{"compound": "trigonal CaScCu2Ga2", "space_group": "P-3m1", "method": "LAK", "volume [Å3/atom]": 19}
{"compound": "orthorhombic ordered Sn0.25Si0.75", "space_group": "Cmcm", "system": "-0.75% isotropic strain within the (100) plane", "method": "AM05", "remark": "doubtful", "strain energy [meV per atom]": 0.931}
{"compound": "monoclinic KNa2PO3S", "space_group": "Cm", "method": "SevenNet-l3i5 (machine-learned potential)", "formation enthalpy [eV per atom]": -1.9}
{"compound": "trigonal GaAl3As2Sb2", "space_group": "P3m1", "method": "HISS+SOC", "calculated minimum direct energy gap [eV]": 0.520, "m_h* (harmonic average over directions) [m_0]": 0.208}
{"compound": "orthorhombic HgCd2Sn2Te5", "space_group": "Imm2", "method": "PET-OMAD-S (machine-learned potential)", "remark": "without LO-TO splitting", "top zone-centre optical mode [cm⁻¹]": 118}
{"compound": "trigonal Sn2TiTe6", "space_group": "P-3m1", "method": "rVV10", "lowest zone-center optical phonon frequency (negative if imaginary) [cm⁻¹]": 13.44}
{"compound": "orthorhombic ordered Sc0.5In0.5N", "space_group": "Pmmn", "method": "r2SCAN+rVV10", "m_h* (harmonic average over directions) [m_0]": 0.588}
{"compound": "rhombohedral Ca2In4S7O", "space_group": "R3m", "method": "PBEsol", "remark": "doubtful", "m_h* (harmonic average over directions) [m_0]": 0.823}
{"compound": "rhombohedral Ta3Mo3Sb2", "space_group": "R32", "method": "TM", "DOS near E_F (about ±0.2 eV) [states/eV per atom]": 0.517}
{"compound": "cubic ScAuGe", "space_group": "F-43m", "system": "uniaxially strained by +0.8% along [111]", "method": "HSE06", "calculated minimum direct energy gap [eV]": 1.201}
{"compound": "Fe3Ge", "space_group": "Fm-3m", "system": "+2.4% uniaxial strain along [111]", "method": "PBEsol", "lowest zone-center optical phonon frequency (negative if imaginary) [cm⁻¹]": 202.8}
{"compound": "rhombohedral Ta2Nb3Ge", "space_group": "R-3m", "method": "r2SCAN", "basal-plane ρ_e-ph at 300 K [μΩ·cm]": 65.77, "phonon-induced electrical resistivity in the c direction at 300 K [μΩ·cm]": 61.01, "total EPC strength λ": 0.901, "electronic mean free path at T = 300 K [nm]": 2.055}
{"compound": "monoclinic Cs2Na3LiP2", "space_group": "Pm", "method": "CAM-B3LYP", "ω_max(Γ) of the simulation cell [cm⁻¹]": 317.2}
{"compound": "tetragonal In3As2Sb", "space_group": "I-4m2", "method": "LDA", "volume [Å3/atom]": 29}
{"compound": "tetragonal BaCo2Sb2", "space_group": "I4/mmm", "method": "HSE06", "remark": "doubtful: it relaxed to a cell whose proportions differ from the given one's by over 8%", "calculated electronic band gap [eV]": 0.0}
{"compound": "trigonal ZrSnS3Te", "space_group": "P3m1", "method": "optB88-vdW", "DOS near E_F (about ±0.2 eV) [states/eV per atom]": 0.149}
{"compound": "Sr2FeO3", "space_group": "Immm", "method": "r2SCAN", "remark": "doubtful", "formation enthalpy [eV per atom]": -2.5}
{"compound": "monoclinic Mg4GeTe3S2", "space_group": "Cm", "system": "at the lattice parameters of Mg4GeSe3S2", "method": "HSE06", "calculated minimum direct energy gap [eV]": 0.961}
{"compound": "monoclinic Cd2Hg2ZnTe5", "space_group": "Cm", "method": "revPBE0", "calculated electronic band gap [eV]": 1.5}
{"compound": "tetragonal InPO4", "space_group": "I-4", "method": "SevenNet-0+D3(BJ) (machine-learned potential)", "Debye temperature derived from elastic moduli [K]": 216.5}
{"compound": "B3 BeS", "system": "uniaxially strained by +1% along [001]", "method": "r2SCAN", "remark": "without LO-TO splitting", "top zone-centre optical mode [cm⁻¹]": 553}
{"compound": "calcite-type NaNO3", "method": "MACE-MPA-0+D3(BJ) (machine-learned potential)", "volume [Å3/atom]": 13, "observed": "volume = 12.28 Å³/atom (diffraction)"}
{"compound": "rhombohedral Rb2AuBr", "space_group": "R-3m", "method": "PBEsol", "volume [Å3/atom]": 40}
{"compound": "rhombohedral As4Se3", "space_group": "R-3m", "system": "4.5 GPa", "method": "vdW-DF3-opt1", "volume [Å3/atom]": 21}
{"compound": "MgSb4O8", "space_group": "P-1", "method": "MACE-MPA-0 (machine-learned potential)", "remark": "without LO-TO splitting", "top zone-centre optical mode [cm⁻¹]": 627}
{"compound": "tetragonal Mg2AgGaTe4", "space_group": "I-42m", "system": "uniaxially strained by +4.5% along [001]", "method": "LDA", "strain energy [meV per atom]": 5.486, "stress along the uniaxial loading direction (positive for tension) [GPa]": 1.366}
{"compound": "tetragonal NbAs", "space_group": "I41md", "method": "B3LYP", "volume [Å3/atom]": 18, "observed": "volume = 17.39 Å³/atom (diffraction)"}
{"compound": "rhombohedral KGdTe2", "space_group": "R-3m", "system": "uniaxially strained by +0.8% along [0001]", "method": "HSE06", "calculated electronic band gap [eV]": 1.7}
{"compound": "cubic ordered Sn0.375Ge0.625", "space_group": "P-43m", "method": "SCAN", "DOS near E_F (about ±0.2 eV) [states/eV per atom]": 0.069}
{"compound": "cubic AgTeF6", "space_group": "Fm-3m", "system": "+2.4% isotropic strain within the (111) plane", "method": "r2SCAN+rVV10", "DOS near E_F (about ±0.2 eV) [states/eV per atom]": 0.177}
{"compound": "hexagonal ZrOsGe", "space_group": "P-62m", "method": "PBEsol", "volume [Å3/atom]": 16}
{"compound": "tetragonal CaMgIn", "space_group": "P4/nmm", "method": "PBEsol", "lowest zone-center optical phonon frequency (negative if imaginary) [cm⁻¹]": 70.88}